| crystal | space group | functional | average volume per atom [A^3/atom] | measured |
|---|---|---|---|---|
| fct FePt | - | LAK | 14.6 | volume 13.70 Å³/atom (diffraction) |
| double perovskite Ba2MgWO6 | Fm-3m | revPBE | 14.0 | volume 13.35 Å³/atom (diffraction) |